Computed values

YPt2In (R-3m, no. 166), no spin by r2SCAN meta-GGA → mass per unit volume 12.30 g/cm^3, crystal binding energy relative to isolated atoms 5.47 eV per atom, DOS at the Fermi level 0.44 per eV per atom
Br (elemental bromine) (R-3m, no. 166) by r²SCAN+D3 → net magnetic moment μ 0.00 μ_B/atom
RbBaAlF6 (F-43m) by HSE06 hybrid DFT → calculated smallest valence-to-conduction band separation at the same k-point 10.10 eV
Li2Ca (P4/mmm, no. 123) by r2SCAN meta-GGA → heat of formation 0.05 eV per atom [experiment: Li2Ca (P63/mmc): formation enthalpy = -8.1 kJ/mol (by solution calorimetry)]
Tl3AsO4 (P63) by DFT (PBE) → mass per unit volume 6.32 g/cm^3, decomposition energy ΔE_d (compound minus competing phases) -162 meV atom⁻¹, crystal binding energy relative to isolated atoms 3.76 eV per atom
Li2AgTaTe4 (I222) by r²SCAN+rVV10 → net magnetic moment μ 0.00 μ_B/atom
NaTl2InF6 (Fm-3m) by HSE06 hybrid DFT → net magnetic moment μ 0.00 μ_B/atom
β-Na2ThF6 by HSE06 hybrid DFT → calculated VBM–CBM gap 9.07 eV